SevenNet-l3i5+D3(BJ) (machine-learned potential) predicts that NaSr2O6I in R-3, no. 148 has a volume per atom of 13.7 Å³ per atom.
hybrid DFT (HSE06) gives Y2GeMoO8 in I-4 a unit cell dimension a of 5.084 angstrom, a length of lattice vector c of 11.04 angstrom, a crystal density of 5.523 g cm⁻³ and an average distance from each atom to its closest neighbor of 1.866 angstrom.
vdW-DF-C09 predicts that Zn3Se2Te in I-4m2, no. 119 has a hole effective mass m_h* harmonically averaged over directions of 0.205 m0.
DFT (r2SCAN) predicts that γ-Si3N4 in Fd-3m (+0.8% uniaxial strain along [001]) has a volume per atom of 8.3 Å³ per atom. Experiment gives unstrained Si3N4 (P63/m) a volume of 10.39 Å³/atom (150 K, diffraction).
hybrid DFT (HSE06) predicts that CrRh2 in P63/mmc, no. 194 (+1% biaxial strain in the (11-20) plane) has a calculated bandgap energy of 0.00 eV.
optB88-vdW predicts that Zn4CuGaAs in P4/mmm, no. 123 (remark: doubtful: it includes the strain energy of another functional's geometry) has a ΔE_f of 0.06 eV per atom.
r2SCAN+SOC gives Mg3Pt2CuGa3 in P-62m a volume per atom of 16.3 Å³ per atom.
hybrid DFT (HSE06) predicts that Ca2BiBr in R-3m, no. 166 has a calculated bandgap energy of 1.15 eV.
hybrid DFT (HSE06) predicts that TaSiP2 in Amm2 (remark: without LO-TO splitting) has a highest phonon wavenumber at q = 0 (without LO–TO splitting) of 494 1/cm.
r2SCAN+SOC gives L1₂-ordered Pt3Ag a calculated bandgap energy of 0.00 eV.
DFT-PBEsol predicts that CdZnTe2 in Pmm2, no. 25 has a lowest ω_opt(Γ) (< 0 if imaginary) of 27.76 1/cm.
PET-OMat-S (machine-learned potential) gives Sn2Si3C3 in Pm a ΔE_f of 0.37 eV per atom.
DFT (r2SCAN) gives LiFeF6 in R-3, no. 148 (+1.8% shear strain between [0001] and [11-20]) a net magnetic moment μ of 0.38 μB/atom.
DFT (r2SCAN) gives CsKH2O2 in P1, no. 1 a volume per atom of 16.8 Å³ per atom.
DFT-PBEsol predicts that Mg5ZnO6 in R32, no. 155 (-1% biaxial strain in the (0001) plane) has an elastic strain energy of 1.988 meV per atom and a mean in-plane normal stress in the tension-positive convention of -2.739 GPa.
DFT (LDA) predicts that ScCu4Zn in F-43m, no. 216 has a density of states within about 0.2 eV of the Fermi energy of 0.508 states/eV per atom.
optPBE-vdW predicts that Ta3Nb3Cd3Ag in Amm2, no. 38 has a volume per atom of 19.3 Å³ per atom.
MS1 predicts that Ca2OS in R-3m, no. 166 has a hole effective mass m_h* harmonically averaged over directions of 0.662 m0.
LAK gives BiNbO4 in I41/amd, no. 141 a calculated direct gap E_g,dir of 3.898 eV. In experiments on BiNbO4 (P-1), the band gap is 3.36 eV (powder, diffuse reflectance).
hybrid DFT (HSE06) predicts that In3AlP2As2 in R3m, no. 160 has a calculated bandgap energy of 1.21 eV.
DFT (r2SCAN) predicts that In2GaPAs2 in Cm has a volume per atom of 25.7 Å³ per atom.
DFT (r2SCAN) predicts that CsRb2YI6 in R3, no. 146 (remark: without LO-TO splitting) has a highest phonon wavenumber at q = 0 (without LO–TO splitting) of 153 1/cm.
DFT (r2SCAN) predicts that BaIrNiCu in R3m, no. 160 (+0.8% biaxial strain in the (0001) plane) has a volume per atom of 21.3 Å³ per atom.
hybrid DFT (HSE06) gives MgAuO2 in C2/m a crystal density of 8.673 g cm⁻³, an average distance from each atom to its closest neighbor of 2.082 angstrom, a unit cell dimension a of 6.515 angstrom, a unit-cell parameter b of 9.143 angstrom, a length of lattice vector c of 3.256 angstrom and a β (conventional cell) of 90.23 °.